Formula, Space group, System, measured, Method, Volume [Å³/atom]
Ga4 S3 Se1, P3m1, P = 1 GPa, -, PET-OMat-S+D3(BJ) (machine-learned potential), 21.6
O6 Pb1 Sc2 Ti1, R32, -, -, MACE-MPA-0 (machine-learned potential), 13.1
F4 Li1 V1, I41md, +1.2% isotropic strain within the (100) plane, -, GGA-PBEsol, 10.9
CsCl-type LaHg, -, +3% isotropic strain within the (001) plane, unstrained LaHg (Pm-3m): volume 28.85 Å³/atom (diffraction), r2SCAN+D4, 29.6
B2 CaCd, Pm-3m, -, -, PBE+D3, 27.5
NbSbCl, P3m1, -, -, vdW-DF-cx, 22.3
Ca1 Ge2 Pd2, I4/mmm, -, -, GGA-PBEsol, 18.4
Cl6 Cr1 K3 Na1, R-3m, -, -, MACE-MPA-0 (machine-learned potential), 30.5